How well do first-principles methods describe orthorhombic RbBF4?

Formation energy
- calculated, HSE06: -3.176 eV/atom
- measured: -1880 kJ/mol, or -3.247 eV/atom (formation enthalpy, 298.15 K, National Bureau of Standards critical evaluation of thermochemical measurements)

Volume
- calculated, HSE06: 16.1 Å³/atom
- measured: 15.61 Å³/atom (diffraction)